DFT results

crystal & symmetry & system & expt. & functional & result \\
\hline
Sc$_{3}$In$_{5}$TaO$_{14}$ & P321 & - & - & PBEsol & total magnetic moment per atom 0.00 μB per atom \\
YHf$_{2}$N$_{3}$ & P$\bar{3}$m1 & - & - & r²SCAN & formation energy -1.97 eV per atom \\
CaZn2 & P63/mmc & - & - & PBEsol & atomic volume 19.0 Å³ per atom \\
TiAsTe & Immm & - & - & r²SCAN & formation energy -0.76 eV per atom \\
orthorhombic beryllium silicon nitride & Pna2$_{1}$ & - & - & derived from r2SCAN and from AFQMC on cohesion (with the RPA's size correction) & E$_{coh}$/V (AFQMC) 0.7103 eV/Å³ \\
Zn2Fe3CrO8 & R-3m & - & - & r2SCAN+U & maximum local magnetic moment 4.01 μ_B; magnetic polarization J 0.94 T; FM stabilisation energy against the most favourable competing order -28 meV per magnetic atom \\
MgZnSe$_{2}$ & I$\bar{4}$2d & - & - & HSE06 & computed E$_{g}$^dir 3.01 eV \\
TiSnF$_{6}$ & Fm$\bar{3}$m & - & - & the RPA on the bulk modulus (on r2SCAN's orbitals) & bulk modulus in the random-phase approximation 56.6 GPa \\
Na$_{2}$Pb$_{3}$S$_{4}$ & C2/c & - & - & r2SCANh & atomic volume 33.2 Å³ per atom \\
Th2Pt4P3 & I-4m2 & - & - & r²SCAN & calculated density 13.27 g/cm³; E$_{hull}$ (compound itself excluded from the hull) 61 meV/atom; cohesive energy E$_{c}$ 6.14 eV per atom; DOS(E$_{F}$) 0.44 per eV per atom \\
EuGe2-type CaSi2 & P-3m1 & - & volume 22.25 Å³/atom (diffraction) & r²SCAN & atomic volume 21.4 Å³ per atom \\
strontium metavanadate & Pnma & - & volume 12.49 Å³/atom (diffraction) & r2SCAN+U & atomic volume 12.5 Å³ per atom \\
SrMn$_{2}$F$_{6}$ & P$\bar{3}$1m & - & - & PBEsol+DMFT at 600 K, paramagnetic & largest instantaneous local magnetic moment along one axis from DMFT 4.93 μ_B; maximum persistent local moment μ$_{loc}$ (one Cartesian component, paramagnetic DMFT) 4.92 μ_B; computed energy gap of the paramagnetic state from dynamical mean-field theory 6.63 eV \\
K$_{2}$GeTeO$_{6}$ & R3 & - & - & r²SCAN & computed E$_{g}$^dir 3.87 eV \\
BaMg$_{2}$O$_{3}$ & C2/m & - & - & r²SCAN & calculated density 4.10 g/cm³; E$_{hull}$ (compound itself excluded from the hull) 210 meV/atom; cohesive energy E$_{c}$ 5.02 eV per atom \\
Ba4Ti11O26 & P1 & (011) surface & - & r2SCAN+U & surface energy 0.95 J/m^2 \\